{"compound": "Au₂InPdSb₂", "space_group": "R3m", "method": "OFR2", "calculated energy band gap [eV]": 0.0}
{"compound": "Ti₃HfAl₈", "space_group": "P3m1", "method": "MACE-MPA-0 (machine-learned potential)", "isotropic shear modulus μ (Hill approximation) [GPa]": 78.29, "VRH Young's modulus [GPa]": 197.8, "elastic tensor component C11 [GPa]": 252.1, "elastic tensor component C12 [GPa]": 77.13, "elastic tensor component C13 [GPa]": 89.18, "elastic tensor component C33 [GPa]": 239.5}
{"compound": "Ru₄Al₃Sn", "space_group": "Im3̄m", "method": "WC", "remark": "doubtful: it includes the strain energy of another functional's geometry", "mixing energy relative to RuAl and RuSn in the Pm3̄m structure [meV/atom]": 7.192}
{"compound": "SrMgCdAs₂O₈", "space_group": "R3", "method": "AM05", "calculated energy band gap [eV]": 2.8}
{"compound": "CH3Cl", "space_group": "Cmc21", "system": "at 6 GPa", "method": "optB88-vdW", "lowest q = 0 optical phonon frequency ν_opt (minus sign if imaginary) [cm-1]": 134.9}
{"compound": "K₃Ag₃Sb₂", "space_group": "R3̄m", "method": "PBEsol+D3", "remark": "doubtful: it includes the strain energy of another functional's geometry", "ΔEf [eV per atom]": -0.2}
{"compound": "Ba₂ZnSbO₆", "space_group": "Fm3̄m", "method": "vdW-DF2", "νH": 0.350, "polycrystalline longitudinal elastic wave velocity vl [km s⁻¹]": 4.867, "transverse elastic wave velocity in the polycrystal [km s⁻¹]": 2.337, "Debye temperature (elastic) [K]": 316.5}
{"compound": "antiperovskite tetramanganese nitride", "system": "+0.5% uniaxial deformation along [001]", "method": "DFT (PBEsol)", "remark": "doubtful", "net magnetic moment μ [μB per atom]": 0.3, "lab value": "unstrained Mn4N (Pm-3m): saturation moment per atom 0.192 μB (0 K)"}
{"compound": "Hf₂TiTe₆", "space_group": "P3̄m1", "system": "-2% biaxial strain parallel to (0001)", "method": "r2SCAN+D3(BJ)", "volume per atom [Å³/atom]": 29}
{"compound": "MgCd3S4", "space_group": "R3m", "system": "-3% biaxial strain in the (10-10) plane", "method": "r2SCAN meta-GGA", "lowest q = 0 optical phonon frequency ν_opt (minus sign if imaginary) [cm-1]": 30.44}
{"compound": "In₃P₂As", "space_group": "Pmn2₁", "method": "DFT-LDA", "isotropic shear modulus μ (Hill approximation) [GPa]": 32.51, "VRH Young's modulus [GPa]": 84.12, "νH": 0.294, "Vickers hardness HV from an empirical formula [GPa]": 4.909, "polycrystalline longitudinal elastic wave velocity vl [km s⁻¹]": 4.613}
{"compound": "Ti₂GaO", "space_group": "R3m", "method": "r2SCAN meta-GGA", "ΔEf [eV per atom]": -1.6}
{"compound": "barium silicide", "space_group": "P6/mmm", "system": "-3% biaxial strain in (112̄0), no Poisson relaxation", "method": "SevenNet-0 (machine-learned potential)", "remark": "without LO-TO splitting", "highest phonon wavenumber at q = 0 (without LO–TO splitting) [cm-1]": 280, "lab value": "BaSi2 (orthorhombic, Pnma): highest zone-centre phonon 486 cm⁻¹ (film, Raman microscopy)"}
{"compound": "CsK2Nb3O9", "space_group": "P3m1", "method": "r2SCAN meta-GGA", "effective mass of electrons [m_0]": 1.24}
{"compound": "rock-salt hafnium(III) nitride", "system": "+1.2% uniaxial deformation along [111]", "method": "OFR2", "volume per atom [Å³/atom]": 11, "lab value": "unstrained HfN (Fm-3m): volume 11.53 Å³/atom (diffraction)"}
{"compound": "In₂Al₃P₄Sb", "space_group": "R3m", "system": "+2% biaxial strain in (112̄0), no Poisson relaxation", "method": "PET-OMat-S (machine-learned potential)", "remark": "without LO-TO splitting", "highest phonon wavenumber at q = 0 (without LO–TO splitting) [cm-1]": 405}